Crystal  Symmetry  experimental value  Method  Remark  Formation energy from the elements [eV atom⁻¹]
In2 La2 Mg1 Zn1  Immm  -  optB86b-vdW  doubtful: it includes the strain energy of another functional's geometry  -0.35
TiSn2S3Se3  R3  -  r2SCAN+D3(BJ)  -  -0.75
Mn5HgS4Se2  P3m1  -  HSE06  -  -0.95
As1 Cd3 Cl3  Pm  -  PBEsol  -  -0.71
TiNi2Ga  P4/mmm  TiNi2Ga (Fm-3m): formation enthalpy = -170 kJ/mol (give or take 0.023, by high-temperature direct reaction calorimetry)  PET-OMat-S (machine-learned potential)  -  -0.42
Ba1 In1 O3  Pm3̄m  -  MACE-MPA-0 (machine-learned potential)  -  -1.91
Pt2 S2 Se4 Ti1  P3̄m1  -  vdW-DF-cx  -  -0.71
Au5 S4 Sc1  P1̄  -  PBEsol  -  -0.38
O2 Sb1 Sc2  I4/mmm  -  r2SCAN  doubtful: it includes the strain energy of another functional's geometry  -2.82
Cd8S3O2SeTe2  Pmm2  -  TM  doubtful: it includes the strain energy of another functional's geometry  -0.54
Ag1 S2 Tl1  R3̄m  -  PET-OMat-S (machine-learned potential)  -  -0.08
C3 Mo1 Nb4 Ta1  Cm  -  optB88-vdW  doubtful: it includes the strain energy of another functional's geometry  -0.51